First-principles data

GGA-PBEsol run on Sn4Ge2Se3Te3 (#6), neutral missing Ge atom (V(Ge)) (next to 1 Se and 5 Te), relative to the pure elements, supercell of 24 atoms finished: E_f = 0.4 eV
LDA run on SnSSe (#11), 2D sheet, 2 layers thick finished: calculated bandgap energy = 0.7 eV [measured: SnSSe (alloy, P-3m1): band gap = 1.59 eV (nanostructure, diffuse reflectance)]
GGA-PBEsol run on NiAl, (110) film, about 12 Å thick, with Fe for the outermost Al finished: mean NN distance = 2.436 Å, thickness between the outermost atoms = 10.12 Å, substituent–host NN distance in the slab = 2.452 Å
r2SCAN+rVV10 run on zircon-type LuVO4 (I41/amd), (110) surface, 7.5 Å film finished: electron affinity = 4.9 eV
r²SCAN run on hafnium digermanide (HfGe2) (#63) finished: volume = 18 Å³/atom [measured: volume = 18.03 Å³/atom (diffraction)]
r²SCAN run on Ba3CaRu2O9 (#194), neutral missing Ba atom (V(Ba)) (site 1 of 2), periodic cell with 30 atoms finished: average nearest-neighbor outward relaxation at the defect site = 0.035 Å, maximum host-atom displacement = 0.202 Å
revPBE+D3(BJ) run on MgZnO2(010) surface (#26), 5.6 Å thick film finished: electron affinity = 3.2 eV
GGA-PBE run on Zr2Au (#139), Ag substituting for Au (Ag(Au)), 1-in-9 replacement finished: substitution energy E_sub = 0.9 eV
GGA-PBE run on rutile ruthenia, neutral O interstitial (O(i)), periodic cell with 24 atoms finished: density of electronic states g(E) within roughly 0.4 eV on either side of the Fermi level = 0.636 states/eV per atom
r²SCAN run on WTiO4(001) surface (#14), 7.5 Å thick film (remark: doubtful: it includes the strain energy of another functional's geometry) finished: specific surface energy = 1.4 J/m2
HSE06@PBE run on AuTlI4 (#14), 2D sheet, 1 layer thick finished: electron affinity = 5.1 eV
r²SCAN run on RuNiAl2, (110)-cut slab, ~10 Å thick finished: density of electronic states g(E) within roughly 0.2 eV on either side of the Fermi level = 0.471 states/eV per atom